Calculated properties

We ran DFT-LDA on ordered In$_{0.5}$Ga$_{0.5}$Se$_{0.5}$Te$_{0.5}$ (R3m) (+3% biaxial strain in the (0001) plane) and found that its wavenumber of the lowest-lying optical phonon at the Brillouin zone centre (negative if imaginary) is 41.15 cm-1.
We ran rev-vdW-DF2 on Ni1 Pt1 Si4 (R$\bar{3}$m) (at 2.5 GPa) and found that its D(E) averaged from about 0.2 eV below to about 0.2 eV above E$_F$ is 0.322 states/eV per atom.
We ran GGA-PBEsol on TiP-type molybdenum monocarbide (on the lattice of MoN) and found that its avg. NN distance r$_{NN}$ is 2.154 Å and its mean C-site bond distance (CN = 6) is 2.161 Å.
When diamond (carbon) (+1% biaxial strain in the (111) plane, other dimensions held) is calculated with PET-OMat-S (machine-learned potential) (remark: without LO-TO splitting), the top zone-centre optical mode is 1242 cm-1. In experiments on unstrained C (diamond, Fd-3m), the highest zone-centre phonon is 1332.3 cm⁻¹ (Raman).
When Ag10 Cu2 Sb1 Sn3 (Pm) is calculated with r²SCAN, the formation enthalpy is 0.06 eV atom⁻¹.
When Au1 Ni2 (Immm) is calculated with MACE-MPA-0 (machine-learned potential), the volume is 13.3 Å^3/atom.
When Al2AsSb (R3m) is calculated with PET-OMat-S (machine-learned potential), the volume is 26.8 Å^3/atom.
When ordered InGa$_{0.5}$Al$_{0.5}$O$_3$ (R3) (+4.5% biaxial strain in the (10-10) plane) is calculated with r²SCAN, the energy relative to the unstrained structure is 41.02 meV atom⁻¹ and the average of the two in-plane principal stresses (tension taken as positive) is 12.60 GPa.
We ran RPBE on InAuPdBi (F-43m) (remark: doubtful: it includes the strain energy of another functional's geometry) and found that its formation enthalpy is 0.09 eV atom⁻¹.
We ran PET-OMAD-S (machine-learned potential) on Cd1 Ga1 La2 (Amm2) (remark: doubtful: it relaxed to a cell whose proportions differ from the given one's by over 8%) and found that its volume is 26.9 Å^3/atom.
When ordered Sn$_{0.5}$Si$_{0.5}$O$_2$ (P2$_1$) is calculated with MACE-MPA-0+D3(BJ) (machine-learned potential), the volume is 17.8 Å^3/atom.
We ran MACE-MPA-0 (machine-learned potential) on ordered Hf$_{0.5}$Ti$_{0.5}$NiSi$_2$ (Pm) and found that its incompressibility is 139 GPa.
When a free-standing 2D crystal of MoSe$_2$ (molybdenum diselenide) is calculated with MACE-MPA-0 (machine-learned potential), the wavenumber of the lowest-lying optical phonon at the Brillouin zone centre (negative if imaginary) is 149.9 cm-1.
When ScBiAl2O6 (R3) (+2% biaxial strain in the (0001) plane) is calculated with GGA-PBE, the volume is 11.0 Å^3/atom.
We ran PET-OMat-S (machine-learned potential) on Al1 Co4 Fe2 Ge1 (P4/nmm) (remark: without LO-TO splitting) and found that its top zone-centre optical mode is 352 cm-1.
When PdCoNi6 (R-3m) is calculated with GGA-PBEsol, the density is 9.693 g/cm3, the avg. NN distance r$_{NN}$ is 2.371 Å, the unit-cell parameter a is 3.968 Å, the unit-cell edge length c is 19.51 Å and the mean Pd-site bond distance (CN = 8) is 2.478 Å.
We ran GGA-PBEsol on Al1 O4 Ru2 (Fd$\bar{3}$m) (remark: doubtful) and found that its D(E) averaged from about 0.4 eV below to about 0.4 eV above E$_F$ is 0.538 states/eV per atom and its near-E$_F$ spin polarization is -30.74 %.
We ran HSE06@PBE on KBe2BO3F2 (R32) (-1.6% uniaxial strain along [11-20]) and found that its theoretical electronic band gap is 7.96 eV. In experiments on unstrained KBe2BO3F2 (R32), the optical gap is 8.45 eV (UV absorption edge).
When Co4 Ni1 Si10 (R$\bar{3}$m) (+1% biaxial strain in the (0001) plane) is calculated with SevenNet-0 (machine-learned potential), the volume is 13.0 Å^3/atom.
We ran PBE0 on BaPbSn2O6 (P4/mmm) (+0.5% uniaxial strain along [001]) and found that its theoretical electronic band gap is 3.43 eV.
We ran GFN1-xTB (tight binding) on ordered W$_{0.25}$Mo$_{0.75}$SSe (P3m1) (-1% biaxial strain in the (0001) plane) (remark: doubtful: it relaxed to a cell whose proportions differ from the given one's by over 8%) and found that its volume is 18.2 Å^3/atom.
When 3R-silver aluminate is calculated with PBEsol+U+D3, the theoretical min. direct gap is 2.902 eV.
When ScZnAlO4 (R3m) (-2% biaxial strain in the (0001) plane) is calculated with rigid-ion Morse (force field), the energy relative to the unstrained structure is 8.536 meV atom⁻¹ and the average of the two in-plane principal stresses (tension taken as positive) is -6.647 GPa.
When Ag2 Co1 Cu1 (R3m) (-1% uniaxial strain along [0001]) is calculated with PET-OMat-S (machine-learned potential), the volume is 14.7 Å^3/atom.
When F8 Li2 Mn1 Ti1 (I$\bar{4}$) is calculated with PBE+U, the magnetization M is 0.42 μ_B/atom.
When Fe2 Mn1 Ni1 (Pmmm) is calculated with GGA-PBE (remark: doubtful), the unit-cell parameter a is 2.501 Å, the b is 3.611 Å, the unit-cell edge length c is 4.995 Å, the density is 8.296 g/cm3 and the avg. NN distance r$_{NN}$ is 2.488 Å.
When ordered In$_{0.6}$Ga$_{0.2}$Al$_{0.2}$As (R3m) is calculated with MACE-MPA-0+D3(BJ) (machine-learned potential), the wavenumber of the lowest-lying optical phonon at the Brillouin zone centre (negative if imaginary) is 31.13 cm-1.
When ordered In$_{0.5}$Al$_{0.5}$P$_{0.5}$As$_{0.5}$ (Pmm2) (at 1.5 GPa) is calculated with PET-OMat-S+D3(BJ) (machine-learned potential), the volume is 23.5 Å^3/atom.
When YGe2SbTe5 (P3m1) (P3m1 order with 20% unlike pairs) is calculated with HSE06@PBE, the theoretical electronic band gap is 0.78 eV.
When ordered HfGe$_{0.5}$Si$_{0.5}$O$_4$ (C2/m) is calculated with SevenNet-l3i5 (machine-learned potential), the formation enthalpy is -2.72 eV atom⁻¹.
We ran rigid-ion Morse (force field) on ordered Zr$_{0.5}$Ti$_{0.5}$O$_2$ (P2$_1$2$_1$2) (-0.5% biaxial strain in the (010) plane) and found that its energy relative to the unstrained structure is 0.773 meV atom⁻¹ and its average of the two in-plane principal stresses (tension taken as positive) is -2.157 GPa.
We ran DFT-LDA on ordered Ta$_{0.5}$Nb$_{0.5}$P (Imm2) (-1% biaxial strain in the (010) plane) and found that its wavenumber of the lowest-lying optical phonon at the Brillouin zone centre (negative if imaginary) is 162.0 cm-1.